Simulation summary

Q: What does MACE-MPA-0 (machine-learned potential) give for monoclinic SrMoO₄ in C2/c, #15?
A: The cell volume per atom is 15.3 Å3/atom.
In experiments on SrMoO4 (I41/a), the volume is 14.55 Å³/atom (diffraction).

Q: What does r2SCAN give for Hf4IrAg in P4/mmm?
A: The cell volume per atom is 19.6 Å3/atom.

Q: What does PET-MAD-S 1.6+D3(BJ) (machine-learned potential) give for triclinic Li₂CaMgBr₄Cl₂ in P1, #1?
A: The cell volume per atom is 24.1 Å3/atom.

Task: estimate the PBEsol result for CrB-type HfAl in Cmcm, #63.
Answer: cell volume per atom 18.5 Å3/atom

Q: What does r2SCAN give for rhombohedral Ta₂V₃Ni in R-3m, #166?
A: The cell volume per atom is 14.3 Å3/atom.

Task: estimate the PBEsol result for monoclinic Y₆In₂GaP₃ in C2/m, #12.
Answer: cell volume per atom 24.6 Å3/atom

Task: estimate the r2SCAN result for orthorhombic Y₂PdPtAu₂Ag₂ in C222, #21.
Answer: cell volume per atom 18.7 Å3/atom

Q: What does r2SCAN give for tetragonal Nb₂Pb in I4/mmm, #139?
A: The cell volume per atom is 19.9 Å3/atom.